{"compound": "orthorhombic OsB2", "method": "r2SCAN", "density of electronic states g(E) within roughly 0.2 eV on either side of the Fermi level [states/eV per atom]": 0.185, "intraband plasma frequency ωp (isotropic average) [eV]": 4.601, "direction-averaged resistivity scaling figure of merit (ρ0λ) [10⁻¹⁶ Ω m²]": 15.74}
{"compound": "Pd2GeSb", "space_group": "Pmc21", "system": "on the lattice of Rh2GeSb", "method": "HSE06", "density of electronic states g(E) within roughly 0.2 eV on either side of the Fermi level [states/eV per atom]": 0.347}
{"compound": "LaZnGaAl2", "space_group": "Imm2, orthorhombic", "method": "r2SCAN", "density of electronic states g(E) within roughly 0.2 eV on either side of the Fermi level [states/eV per atom]": 0.257, "intraband plasma frequency ωp (isotropic average) [eV]": 3.573, "direction-averaged resistivity scaling figure of merit (ρ0λ) [10⁻¹⁶ Ω m²]": 27.76}
{"compound": "B2 NiAl", "space_group": "Pm-3m, cubic", "system": "-2% [110] uniaxial strain", "method": "optB88-vdW", "density of electronic states g(E) within roughly 0.2 eV on either side of the Fermi level [states/eV per atom]": 0.416, "average Fermi velocity [10⁵ m/s]": 7.038, "energy difference ΔE with respect to the unstrained lattice [meV/atom]": 3.237, "uniaxial normal stress (compression negative) [GPa]": -3.981}
{"compound": "Sc2RuAl", "space_group": "Fm-3m", "method": "PBEsol", "density of electronic states g(E) within roughly 0.2 eV on either side of the Fermi level [states/eV per atom]": 0.551, "average Fermi velocity [10⁵ m/s]": 4.671, "isotropic shear modulus μ (Hill approximation) [GPa]": 42.33, "Hill Young's modulus EH [GPa]": 113.6, "second-order elastic constant C11 [GPa]": 158.5, "second-order elastic constant C12 [GPa]": 100.8}
{"compound": "LaZr2Ir2", "space_group": "I4/mmm, tetragonal", "system": "under 3 GPa pressure", "method": "PBEsol", "density of electronic states g(E) within roughly 0.2 eV on either side of the Fermi level [states/eV per atom]": 0.704}
{"compound": "Zr2SnN", "space_group": "R3m, rhombohedral", "system": "in the Ti2SnN lattice", "method": "LDA+SOC", "density of electronic states g(E) within roughly 0.2 eV on either side of the Fermi level [states/eV per atom]": 0.298, "average Fermi velocity [10⁵ m/s]": 6.903}
{"compound": "TiAuZnAl", "space_group": "Pmmm", "method": "HSE06", "density of electronic states g(E) within roughly 0.2 eV on either side of the Fermi level [states/eV per atom]": 0.422, "average Fermi velocity [10⁵ m/s]": 5.688}
{"compound": "Nb2Ga", "space_group": "P-62m", "system": "on the lattice of Nb2Si", "method": "r2SCAN", "density of electronic states g(E) within roughly 0.2 eV on either side of the Fermi level [states/eV per atom]": 0.571}
{"compound": "RuB", "space_group": "P63/mmc", "method": "r2SCAN", "density of electronic states g(E) within roughly 0.2 eV on either side of the Fermi level [states/eV per atom]": 0.741, "average Fermi velocity [10⁵ m/s]": 4.014, "intraband plasma frequency ωp (isotropic average) [eV]": 6.321, "intraband plasma energy for polarisation parallel to the basal plane [eV]": 5.430, "c-axis unscreened plasma energy [eV]": 7.802, "direction-averaged resistivity scaling figure of merit (ρ0λ) [10⁻¹⁶ Ω m²]": 6.132}
{"compound": "LiTiTe2", "space_group": "P-3m1", "system": "on the lattice of LiScTe2", "method": "r2SCAN", "density of electronic states g(E) within roughly 0.2 eV on either side of the Fermi level [states/eV per atom]": 0.576, "average Fermi velocity [10⁵ m/s]": 1.264, "spin polarization around the Fermi energy [%]": 99.99, "max. atomic spin moment ms [μ_B]": 1.033}
{"compound": "Zr2As", "space_group": "I4/mmm, tetragonal", "method": "r2SCAN+rVV10", "density of electronic states g(E) within roughly 0.2 eV on either side of the Fermi level [states/eV per atom]": 0.563}
{"compound": "Ag3Si", "space_group": "Pmm2, orthorhombic", "method": "r2SCAN", "density of electronic states g(E) within roughly 0.2 eV on either side of the Fermi level [states/eV per atom]": 0.268, "average Fermi velocity [10⁵ m/s]": 10.01}
{"compound": "Ti2PdAg", "space_group": "Fm-3m", "system": "on the lattice of Sc2PdAg", "method": "PBEsol", "density of electronic states g(E) within roughly 0.2 eV on either side of the Fermi level [states/eV per atom]": 1.556, "average Fermi velocity [10⁵ m/s]": 2.099, "spin polarization around the Fermi energy [%]": 31.83, "max. atomic spin moment ms [μ_B]": 0.678}
{"compound": "ScPtPdIn", "space_group": "F-43m, cubic", "system": "(111) biaxial strain, ε = -2.4%", "method": "r2SCAN", "density of electronic states g(E) within roughly 0.2 eV on either side of the Fermi level [states/eV per atom]": 0.442, "average Fermi velocity [10⁵ m/s]": 7.063, "energy difference ΔE with respect to the unstrained lattice [meV/atom]": 17.01, "direction-averaged in-plane stress σip (positive for tension) [GPa]": -6.618}
{"compound": "Pd4CuAl3", "space_group": "P4/mmm, tetragonal", "method": "r2SCAN+SOC", "density of electronic states g(E) within roughly 0.2 eV on either side of the Fermi level [states/eV per atom]": 0.335}
{"compound": "ordered Sn0.25Ge0.75", "space_group": "R3m, rhombohedral", "system": "+1% biaxial (0001) strain at constant perpendicular cell length", "method": "PBEsol+D3", "density of electronic states g(E) within roughly 0.2 eV on either side of the Fermi level [states/eV per atom]": 0.072}
{"compound": "HfZrW2Ge2", "space_group": "I4mm, tetragonal", "method": "PBEsol", "density of electronic states g(E) within roughly 0.2 eV on either side of the Fermi level [states/eV per atom]": 0.474, "isotropic shear modulus μ (Hill approximation) [GPa]": 44.97, "Hill Young's modulus EH [GPa]": 124.7, "second-order elastic constant C11 [GPa]": 199.2, "second-order elastic constant C12 [GPa]": 195.2, "second-order elastic constant C13 [GPa]": 130.4}
{"compound": "LaIrSn3", "space_group": "I4mm, tetragonal", "method": "N12", "density of electronic states g(E) within roughly 0.2 eV on either side of the Fermi level [states/eV per atom]": 0.392}
{"compound": "TiFeB2", "space_group": "Amm2, orthorhombic", "method": "MS-B86bl", "density of electronic states g(E) within roughly 0.2 eV on either side of the Fermi level [states/eV per atom]": 0.336, "average Fermi velocity [10⁵ m/s]": 2.980, "spin polarization around the Fermi energy [%]": 32.56, "max. atomic spin moment ms [μ_B]": 1.849}
{"compound": "SrCaPt2Cd", "space_group": "Imm2, orthorhombic", "method": "r2SCAN+SOC", "density of electronic states g(E) within roughly 0.2 eV on either side of the Fermi level [states/eV per atom]": 0.420}
{"compound": "YNiB2", "space_group": "Amm2", "method": "r2SCAN+rVV10", "density of electronic states g(E) within roughly 0.2 eV on either side of the Fermi level [states/eV per atom]": 0.572, "average Fermi velocity [10⁵ m/s]": 2.842}
{"compound": "ZnPdNiIn", "space_group": "F-43m, cubic", "method": "BLYP", "density of electronic states g(E) within roughly 0.2 eV on either side of the Fermi level [states/eV per atom]": 0.499, "average Fermi velocity [10⁵ m/s]": 7.287}
{"compound": "L21 Co2FeAl", "system": "+0.75% [111] uniaxial strain", "method": "LDA", "density of electronic states g(E) within roughly 0.2 eV on either side of the Fermi level [states/eV per atom]": 0.380, "average Fermi velocity [10⁵ m/s]": 4.745, "spin polarization around the Fermi energy [%]": 21.18, "max. atomic spin moment ms [μ_B]": 2.637, "experimental value": "CoFe0.5Al0.5 (Pm-3m): ordered moment 2.68 μB (film, 10 nm, for Fe, 300 K, XMCD sum rules)"}